First-principles data

| formula | space group | method | result | observed |
|---|---|---|---|---|
| Ni2PtMo6 | #164 | HISS | density of states N(E) averaged over approximately EF ± 0.2 eV 0.715 states/eV per atom | - |
| V3Pt | Pm-3m | r2SCAN | calculated band gap 0.0 eV | V3Pt (Pm-3n): band gap 0 eV (a metal, no gap) |